Simulation summary

We ran SevenNet-l3i5 (machine-learned potential) on Ni$_{3}$Ti (Pmmn) and found that its cell volume per atom is 11.7 Å³/atom. When Ni3Ti (P63/mmc) is measured, the volume is 11.67 Å³/atom (diffraction).
We ran PET-MAD-S 1.6 (machine-learned potential) on ZnGe3C2 (P3m1) and found that its cell volume per atom is 15.3 Å³/atom.
We ran non-SCC DFTB (tight binding) on SiO$_{2}$ (P6$_{3}$22) (uniaxial [11$\bar{2}$0] strain of -1.6%) and found that its cell volume per atom is 14.5 Å³/atom. When unstrained SiO2 (P3121) is measured, the volume is 12.56 Å³/atom (diffraction).
We ran HSE06 hybrid DFT on MnPb$_{4}$Se$_{2}$Te$_{3}$ (I4mm) (remark: not the ground state) and found that its cell volume per atom is 31.0 Å³/atom.
When Ag$_{3}$CrSe$_{4}$ (P$\bar{4}$3m) is calculated with MACE-MPA-0 (machine-learned potential), the cell volume per atom is 32.2 Å³/atom.
When ZnLiNaO$_{2}$ (P3m1) (uniaxial [0001] strain of -1.2%) is calculated with DFT-LDA, the cell volume per atom is 10.2 Å³/atom.
We ran HSE06+D3 on CO2 (R-3c) and found that its cell volume per atom is 15.1 Å³/atom. Measurements on CO2 (Pa-3) find a volume of 14.82 Å³/atom (150 K, diffraction).
We ran r2SCAN meta-GGA on Co$_{2}$TiSi$_{6}$ (P$\bar{3}$m1) ((11$\bar{2}$0) biaxial strain, ε = -2%) and found that its cell volume per atom is 13.5 Å³/atom.
We ran r2SCAN meta-GGA on Co$_{3}$Ba$_{2}$O$_{5}$ (Immm) and found that its cell volume per atom is 13.8 Å³/atom.
We ran r²SCAN+rVV10+SOC on In$_{2}$CaSb (P4/mmm) (at 3 GPa) and found that its cell volume per atom is 24.8 Å³/atom.
We ran MACE-MPA-0 (machine-learned potential) on Bi$_{2}$GeO$_{5}$ (Cmc2$_{1}$) and found that its cell volume per atom is 15.2 Å³/atom. In the lab, it shows a volume of 14.46 Å³/atom (diffraction).
When K2NiF4-type Ca$_{2}$GeO$_{4}$ (I4/mmm) ((001) biaxial strain, ε = +0.75%) is calculated with GGA-PBEsol, the cell volume per atom is 11.7 Å³/atom. In experiments on unstrained Ca2GeO4 (Pnma), the volume is 14.46 Å³/atom (295 K, diffraction).
We ran r²SCAN+D3(BJ) on SnZr$_{2}$S$_{6}$ (P$\bar{3}$m1) ((0001) biaxial strain, ε = -1.2%) and found that its cell volume per atom is 22.3 Å³/atom.
We ran r2SCAN meta-GGA on Ir$_{2}$RuWO$_{8}$ (Cmm2) (uniaxial [100] strain of +1%) and found that its cell volume per atom is 11.0 Å³/atom.
When Cu$_{6}$Ir (R$\bar{3}$m) (uniaxial [0001] strain of +0.5%) is calculated with PET-MAD-S 1.6 (machine-learned potential), the cell volume per atom is 12.1 Å³/atom.
When Hf (R$\bar{3}$m) is calculated with r2SCAN meta-GGA, the cell volume per atom is 22.3 Å³/atom. In the lab, Hf (P63/mmc) shows a volume of 22.38 Å³/atom (diffraction).
We ran PET-MAD-S 1.6+D3(BJ) (machine-learned potential) on InAlCl6 (C2) (+1% uniaxial strain along [100]) and found that its cell volume per atom is 24.4 Å³/atom.
We ran r2SCAN meta-GGA on Sr2ScRuO6 (P4/mmm) and found that its cell volume per atom is 12.8 Å³/atom.
When Al$_{5}$Cu$_{2}$ (R$\bar{3}$m) ((0001) biaxial strain, ε = +0.8%) is calculated with EAM (force field), the cell volume per atom is 15.5 Å³/atom.
We ran PET-OMat-S (machine-learned potential) on Bi$_{2}$SnIn$_{9}$ (P4/mmm) and found that its cell volume per atom is 28.9 Å³/atom.
When C2H10N2O5 (P21212) (at 8 GPa) is calculated with r²SCAN+D3(BJ), the cell volume per atom is 6.5 Å³/atom. Experiment gives C2H10N2O5 (P21212) at ambient pressure a volume of 8.27 Å³/atom (diffraction).
When GaAl2B2As5 (R3m) is calculated with PET-OMat-S (machine-learned potential), the cell volume per atom is 19.7 Å³/atom.
We ran MACE-MPA-0 (machine-learned potential) on LaRh2O6 (P-31m) (-2.4% biaxial strain in the (10-10) plane) and found that its cell volume per atom is 13.3 Å³/atom.
We ran GGA-PBEsol on SnSeS (P2/m) and found that its cell volume per atom is 24.6 Å³/atom.